DFT results

According to DFT-r2SCAN, ZrTi2 (space group P6/mmm) has a volume per atom of 19.6 Å^3/atom.
At the r2SCAN+rVV10 level, In3SbTe3 (space group Cm) shows a volume per atom of 36.0 Å^3/atom.
At the DFT-r2SCAN level, Pr12Ni6Sb (space group Im-3) shows a volume per atom of 27.4 Å^3/atom.
As measured, Tb3GaO6 (Cmc21) has a volume of 13.64 Å³/atom (diffraction). According to r2SCANh, Tb3GaO6 (space group Cmc2_1) has a volume per atom of 13.4 Å^3/atom.